crystal; symmetry; system; method; volume [Å3/atom]; experimental value
rutile-type magnesium dihydride; -; pressure: 4 GPa; CHGNet 0.3.0 (machine-learned potential); 10; MgH2 (P42/mnm) at ambient pressure: volume 10.27 Å³/atom (diffraction)
RbO4Cl; F-43m; -; PBE; 20; volume 18.65 Å³/atom (diffraction)